First-principles data

* Mo2ReSSe5 (Cm), -2.4% biaxial strain in the (001) plane: HSE06+D3(BJ) density of electronic states g(E) within roughly 0.2 eV on either side of the Fermi level 0.260 states/eV per atom, E_strain 14.06 meV per atom, average in-plane stress (tensile positive) -5.642 GPa
* Mg3ZnTe4 (Cm): MACE-MPA-0+D3(BJ) (machine-learned potential) formation energy -0.69 eV per atom
* Mg2SiO4 (magnesium orthosilicate) (P-3m1), -1.2% [1-100] uniaxial strain: HSE06 hybrid DFT computed lowest direct band-gap energy E_dir 6.702 eV; vs observed: unstrained Mg2SiO4 (forsterite, olivine, Pnma): band gap = 8.8 eV (approximate)
* RuAl2 (I4/mmm), -2.25% uniaxial strain along [110], other dimensions held: HSE06 hybrid DFT E_strain 8.577 meV per atom, axial stress under uniaxial loading (tensile positive) -9.213 GPa
* Cd3Zn3Te5Se (Cm), on the lattice of Pb3Zn3Te5Se: r2SCAN+rVV10 mean nearest-neighbour (NN) spacing 2.580 Å, mean bond length between the Cd site and its 4 nearest neighbours 2.921 Å
* ordered CeMnSi0.25Ge0.75 (I4mm), P = 10 GPa: DFT (PBEsol) (remark: doubtful: two programs disagree under PBEsol) density of electronic states g(E) within roughly 0.4 eV on either side of the Fermi level 1.776 states/eV per atom
* stannite-type copper zinc silicon selenide: PET-OMAD-S (machine-learned potential) bulk elastic modulus 71 GPa
* Ca4La3YZn4 (Cm): HISS+SOC computed energy gap 0.00 eV
* BiSbAlS4Br (Cm), -1.6% biaxial strain in the (001) plane: MACE-MPA-0+D3(BJ) (machine-learned potential) average volume per atom 23.1 Å^3/atom
* CsKS (R-3m), with the lattice vectors of CsKSe: r2SCAN meta-GGA computed lowest direct band-gap energy E_dir 2.417 eV
* SrScPt2Zn (I-4m2): DFT (PBEsol) formation energy -0.84 eV per atom
* perovskite lanthanum scandate: evGW0@PBEsol computed energy gap 7.22 eV; vs observed: band gap = 6.0 eV (onset of optical conductivity)
* PbHfO3 (R3c): r2SCAN+rVV10 formation energy -2.82 eV per atom
* RbLiSnCl6 (P312), -0.8% equibiaxial strain in (0001): DD-r2SCANH computed lowest direct band-gap energy E_dir 6.748 eV
* MgZnYSi2 (Pmmm): optB88-vdW average volume per atom 18.8 Å^3/atom
* SiGe (Imm2): r2SCAN meta-GGA calculated density 3.917 g cm⁻³, mean nearest-neighbour (NN) spacing 2.377 Å, unit-cell parameter a 3.925 Å, b-axis length 11.76 Å, c-axis lattice parameter 5.547 Å, mean bond length between the Si site and its 4 nearest neighbours 2.385 Å
* IBr3 (P-1), P = 1 GPa: r2SCAN+D3(BJ) lowest zone-centre optic mode frequency (negative when imaginary) 43.98 cm^-1
* Ba2TiSnSe6 (Fm-3m): DFT (PBEsol) computed energy gap 0.00 eV
* RbAlPH (P63mc): r2SCAN meta-GGA unit-cell parameter a 3.970 Å, c-axis lattice parameter 12.75 Å, calculated density 2.756 g cm⁻³, mean nearest-neighbour (NN) spacing 2.105 Å
* KSr2SbO (P4/mmm): r2SCAN meta-GGA calculated density 4.321 g cm⁻³, mean nearest-neighbour (NN) spacing 2.779 Å, unit-cell parameter a 5.137 Å, c-axis lattice parameter 5.128 Å, mean bond length between the K site and its 2 nearest neighbours 2.564 Å
* Ce3CoSn (Pm-3m): DFT (PBEsol) (remark: without LO-TO splitting) top zone-centre optical mode 173 cm^-1
* ordered Mg0.5Zn0.5Se0.25Te0.75 (Cm): DFT (PBEsol) bulk elastic modulus 45 GPa
* RbAgSc2S4 (P-6m2): r2SCAN meta-GGA computed lowest direct band-gap energy E_dir 2.423 eV
* Hf3Si4C7 (R3m): DFT (PBEsol) (remark: doubtful) mh* (harmonic average over directions) 2.203 m_e
* ordered ZrS0.5Se0.5Te (P3m1), -3% equibiaxial strain in (0001): rVV10 (remark: without LO-TO splitting) top zone-centre optical mode 298 cm^-1
* LaN (I-43m), on the lattice of LaO: r2SCAN meta-GGA computed lowest direct band-gap energy E_dir 0.789 eV
* KLi2Sb (Amm2): DFT-LDA (remark: doubtful) mh* (harmonic average over directions) 0.412 m_e
* Ba3Sr3Te2Se4 (C2): HSE12 computed energy gap 2.90 eV
* Hg4MgSe4Te (Imm2): DFT (PBEsol) formation energy -0.35 eV per atom
* TiMo2CN2 (P3m1): optB86b-vdW density of electronic states g(E) within roughly 0.2 eV on either side of the Fermi level 0.389 states/eV per atom, spin polarization near the Fermi level -8.32 %, maximum atom-resolved spin moment 0.176 μB
* cubic boron phosphide, -2% [110] uniaxial strain: optPBE-vdW E_strain 5.814 meV per atom, axial stress under uniaxial loading (tensile positive) -7.859 GPa
* SrCdF4 (Cmc21): r2SCAN meta-GGA maximum zone-centre phonon frequency ω_max of the modelled cell 472.5 cm^-1